Calculated properties

Tersoff (force field) predicts that GeSi<sub>2</sub> (Cm) (at a pressure of 6 GPa) has a volume of 19.7 Å^3/atom. CHGNet 0.3.0 (machine-learned potential) gives CaCu5-type LaCu<sub>5</sub> (P6/mmm) a volume of 15.8 Å^3/atom. PBEsol gives Hf6NbC4N3 (R3m) (-2% biaxial strain in the (11-20) plane) a volume of 11.4 Å^3/atom. PBE predicts that Ti<sub>5</sub>Se<sub>4</sub> (I4/m) ((001) biaxial strain, ε = -1.5%) has a volume of 18.0 Å^3/atom. PET-MAD-S 1.6 (machine-learned potential) predicts that ZrTi<sub>3</sub>Si<sub>4</sub> (Pm) ((001) biaxial strain, ε = +0.5%) has a volume of 15.7 Å^3/atom. EAM (force field) predicts that NiWMo2 (Cmm2) (remark: doubtful: it relaxed to a cell whose proportions differ from the given one's by over 8%) has a volume of 15.0 Å^3/atom. PBE predicts that MnCoPd<sub>2</sub> (Pmmm) ((100) biaxial strain, ε = -1.2%) has a volume of 13.9 Å^3/atom. rev-vdW-DF2 predicts that AlB<sub>2</sub>N<sub>3</sub> (C2/m) (at a pressure of 1 GPa) has a volume of 10.1 Å^3/atom. PET-OMAD-S (machine-learned potential) gives CdSb (Pbca) ((001) biaxial strain, ε = +1.5%) a volume of 28.7 Å^3/atom. Experiment gives unstrained CdSb (Pbca) a volume of 28.46 Å³/atom (diffraction). PBEsol+D3(BJ) gives CsCl-type CsI (Pm-3m) (at a pressure of 4.5 GPa) a volume of 35.7 Å^3/atom. Experiment gives CsI (Pm-3m) at ambient pressure a volume of 47.62 Å³/atom (diffraction). r2SCAN gives MgCd<sub>2</sub>ZnS<sub>4</sub> (Pmmm) (at a pressure of 9 GPa) a volume of 17.2 Å^3/atom. RPBE predicts that Cs<sub>2</sub>S (P6<sub>3</sub>/mmc) has a volume of 44.3 Å^3/atom. In the lab, Cs2S (Pnma) shows a volume of 39.93 Å³/atom (diffraction). PET-MAD-S 1.6 (machine-learned potential) predicts that AlBP<sub>2</sub> (P3m1) has a volume of 15.9 Å^3/atom. PBEsol predicts that Sn (P6<sub>3</sub>/mmc) ((11-20) biaxial strain, ε = +0.8%) has a volume of 35.3 Å^3/atom. In experiments on unstrained Sn (I41/amd), the volume is 27.06 Å³/atom (298 K, diffraction). LDA predicts that Al4P3As (I-42m) (-0.5% biaxial strain in the (001) plane) has a volume of 20.4 Å^3/atom. LDA gives InTe (C2/m) a volume of 29.8 Å^3/atom. Experimentally, InTe (Fm-3m) has a volume of 29.22 Å³/atom (diffraction). PET-OMat-S (machine-learned potential) gives IrPdGeSi (Pm) a volume of 15.5 Å^3/atom. MACE-MPA-0 (machine-learned potential) predicts that LaIr<sub>2</sub> (Fd-3m) has a volume of 19.4 Å^3/atom. In experiments on it, the volume is 18.92 Å³/atom (diffraction). PBEsol predicts that B20 MnSi ((001) biaxial strain, ε = -1.5%) has a volume of 10.9 Å^3/atom. In experiments on unstrained MnSi (P213), the volume is 11.82 Å³/atom (diffraction). PBEsol predicts that In<sub>3</sub>Li<sub>5</sub>O<sub>4</sub> (C2/m) (at a pressure of 5 GPa) has a volume of 11.8 Å^3/atom. PET-MAD-S 1.6 (machine-learned potential) gives Cd<sub>2</sub>ZnTe<sub>3</sub> (Cm) a volume of 32.9 Å^3/atom. PBE gives L12 Fe3Ga (Pm-3m) (-2.4% uniaxial strain along [001]) a volume of 12.2 Å^3/atom. In experiments on unstrained Fe3Ga (Pm-3m), the volume is 12.45 Å³/atom (diffraction). vdW-DF-C09 gives HfPtSe<sub>4</sub> (C2/m) ((100) biaxial strain, ε = +2%) a volume of 23.0 Å^3/atom. MACE-MPA-0+D3(BJ) (machine-learned potential) predicts that Si<sub>3</sub>Ge<sub>3</sub>N<sub>8</sub> (Pm) has a volume of 11.4 Å^3/atom.